{"compound": "tetragonal Bi1 Mg30 O32", "space_group": "P4/mmm, no. 123", "method": "harmonic phonons (r2SCAN, with PBEsol's Born charges)", "softest optical mode frequency at the Γ point (r2SCAN, negative for an unstable mode) [cm⁻¹]": 117, "highest zone-centre mode frequency from r²SCAN, neglecting LO–TO splitting [cm⁻¹]": 656, "lowest wavenumber of the cell-doubling phonons calculated with r2SCAN (negative if imaginary) [cm⁻¹]": 93, "largest imaginary phonon frequency (r2SCAN, given as negative, 0 if none) [cm⁻¹]": 0, "phonon cutoff frequency from r2SCAN [cm⁻¹]": 710, "phonon DOS centroid (r2SCAN) [cm⁻¹]": 386}
{"compound": "monoclinic barium disulfide", "space_group": "C2/c, no. 15", "system": "element: Ba", "method": "r2SCAN, harmonic", "softest optical mode frequency at the Γ point (r2SCAN, negative for an unstable mode) [cm⁻¹]": 68, "highest zone-centre mode frequency from r²SCAN, neglecting LO–TO splitting [cm⁻¹]": 472, "lowest wavenumber of the cell-doubling phonons calculated with r2SCAN (negative if imaginary) [cm⁻¹]": 32, "largest imaginary phonon frequency (r2SCAN, given as negative, 0 if none) [cm⁻¹]": 0, "phonon cutoff frequency from r2SCAN [cm⁻¹]": 477, "phonon DOS centroid (r2SCAN) [cm⁻¹]": 163, "lab value": "BaS2 (C2/c): highest zone-centre phonon = 474 cm⁻¹ (nanostructure, Raman)"}
{"compound": "orthorhombic Ge1 Ir1 Tb1", "space_group": "Pnma, no. 62", "system": "element: Ge", "method": "r2SCAN, harmonic", "softest optical mode frequency at the Γ point (r2SCAN, negative for an unstable mode) [cm⁻¹]": 69, "highest zone-centre mode frequency from r²SCAN, neglecting LO–TO splitting [cm⁻¹]": 232, "lowest wavenumber of the cell-doubling phonons calculated with r2SCAN (negative if imaginary) [cm⁻¹]": 37, "largest imaginary phonon frequency (r2SCAN, given as negative, 0 if none) [cm⁻¹]": 0, "phonon cutoff frequency from r2SCAN [cm⁻¹]": 240, "phonon DOS centroid (r2SCAN) [cm⁻¹]": 133}
{"compound": "monoclinic Ga3 O4", "space_group": "C2/m, no. 12", "method": "r2SCAN, harmonic", "softest optical mode frequency at the Γ point (r2SCAN, negative for an unstable mode) [cm⁻¹]": 75, "highest zone-centre mode frequency from r²SCAN, neglecting LO–TO splitting [cm⁻¹]": 783, "lowest wavenumber of the cell-doubling phonons calculated with r2SCAN (negative if imaginary) [cm⁻¹]": 35, "largest imaginary phonon frequency (r2SCAN, given as negative, 0 if none) [cm⁻¹]": 0, "phonon cutoff frequency from r2SCAN [cm⁻¹]": 784, "phonon DOS centroid (r2SCAN) [cm⁻¹]": 378}
{"compound": "C16 copper dialuminide", "method": "r2SCAN+rVV10, harmonic", "softest optical mode frequency at the Γ point (r2SCAN, negative for an unstable mode) [cm⁻¹]": 150, "highest zone-centre mode frequency from r²SCAN, neglecting LO–TO splitting [cm⁻¹]": 337, "lowest wavenumber of the cell-doubling phonons calculated with r2SCAN (negative if imaginary) [cm⁻¹]": 86, "largest imaginary phonon frequency (r2SCAN, given as negative, 0 if none) [cm⁻¹]": 0, "phonon cutoff frequency from r2SCAN [cm⁻¹]": 337, "phonon DOS centroid (r2SCAN) [cm⁻¹]": 214}
{"compound": "hexagonal K1 Mn3", "space_group": "P6₃/mmc, no. 194", "method": "r2SCAN, harmonic", "softest optical mode frequency at the Γ point (r2SCAN, negative for an unstable mode) [cm⁻¹]": 32, "highest zone-centre mode frequency from r²SCAN, neglecting LO–TO splitting [cm⁻¹]": 226, "lowest wavenumber of the cell-doubling phonons calculated with r2SCAN (negative if imaginary) [cm⁻¹]": 13, "largest imaginary phonon frequency (r2SCAN, given as negative, 0 if none) [cm⁻¹]": 0, "phonon cutoff frequency from r2SCAN [cm⁻¹]": 226, "phonon DOS centroid (r2SCAN) [cm⁻¹]": 118}
{"compound": "monoclinic Ag1 Bi3 O6", "space_group": "P2₁/c, no. 14", "method": "r2SCAN, harmonic", "softest optical mode frequency at the Γ point (r2SCAN, negative for an unstable mode) [cm⁻¹]": 35, "highest zone-centre mode frequency from r²SCAN, neglecting LO–TO splitting [cm⁻¹]": 548, "lowest wavenumber of the cell-doubling phonons calculated with r2SCAN (negative if imaginary) [cm⁻¹]": 27, "largest imaginary phonon frequency (r2SCAN, given as negative, 0 if none) [cm⁻¹]": 0, "phonon cutoff frequency from r2SCAN [cm⁻¹]": 585, "phonon DOS centroid (r2SCAN) [cm⁻¹]": 248}
{"compound": "tetragonal Al6 Ba4 Hg1 O14", "space_group": "I-42m, no. 121", "system": "element: Hg", "method": "r2SCAN, harmonic", "softest optical mode frequency at the Γ point (r2SCAN, negative for an unstable mode) [cm⁻¹]": 35, "highest zone-centre mode frequency from r²SCAN, neglecting LO–TO splitting [cm⁻¹]": 933, "lowest wavenumber of the cell-doubling phonons calculated with r2SCAN (negative if imaginary) [cm⁻¹]": -21, "largest imaginary phonon frequency (r2SCAN, given as negative, 0 if none) [cm⁻¹]": -21, "phonon cutoff frequency from r2SCAN [cm⁻¹]": 944}
{"compound": "LiBiS2", "space_group": "R-3m", "method": "r2SCAN, harmonic", "softest optical mode frequency at the Γ point (r2SCAN, negative for an unstable mode) [cm⁻¹]": 56, "highest zone-centre mode frequency from r²SCAN, neglecting LO–TO splitting [cm⁻¹]": 268, "lowest wavenumber of the cell-doubling phonons calculated with r2SCAN (negative if imaginary) [cm⁻¹]": 34, "largest imaginary phonon frequency (r2SCAN, given as negative, 0 if none) [cm⁻¹]": 0, "phonon cutoff frequency from r2SCAN [cm⁻¹]": 334, "phonon DOS centroid (r2SCAN) [cm⁻¹]": 154}
{"compound": "tetragonal Hf3 O8 Zr1", "space_group": "P-42m, no. 111", "method": "r2SCAN, harmonic", "softest optical mode frequency at the Γ point (r2SCAN, negative for an unstable mode) [cm⁻¹]": 65, "highest zone-centre mode frequency from r²SCAN, neglecting LO–TO splitting [cm⁻¹]": 729, "lowest wavenumber of the cell-doubling phonons calculated with r2SCAN (negative if imaginary) [cm⁻¹]": 28, "largest imaginary phonon frequency (r2SCAN, given as negative, 0 if none) [cm⁻¹]": 0, "phonon cutoff frequency from r2SCAN [cm⁻¹]": 733, "phonon DOS centroid (r2SCAN) [cm⁻¹]": 360}
{"compound": "hexagonal Ni3 Si2 Zn1", "space_group": "P6/mmm, no. 191", "system": "element: Zn", "method": "r2SCAN, harmonic", "softest optical mode frequency at the Γ point (r2SCAN, negative for an unstable mode) [cm⁻¹]": 77, "highest zone-centre mode frequency from r²SCAN, neglecting LO–TO splitting [cm⁻¹]": 430, "lowest wavenumber of the cell-doubling phonons calculated with r2SCAN (negative if imaginary) [cm⁻¹]": 69, "largest imaginary phonon frequency (r2SCAN, given as negative, 0 if none) [cm⁻¹]": 0, "phonon cutoff frequency from r2SCAN [cm⁻¹]": 460, "phonon DOS centroid (r2SCAN) [cm⁻¹]": 231}
{"compound": "orthorhombic Ca1 Cu1 O3", "space_group": "Pnma, no. 62", "method": "r2SCAN, harmonic", "softest optical mode frequency at the Γ point (r2SCAN, negative for an unstable mode) [cm⁻¹]": 123, "highest zone-centre mode frequency from r²SCAN, neglecting LO–TO splitting [cm⁻¹]": 586, "lowest wavenumber of the cell-doubling phonons calculated with r2SCAN (negative if imaginary) [cm⁻¹]": 67, "largest imaginary phonon frequency (r2SCAN, given as negative, 0 if none) [cm⁻¹]": 0, "phonon cutoff frequency from r2SCAN [cm⁻¹]": 586, "phonon DOS centroid (r2SCAN) [cm⁻¹]": 304}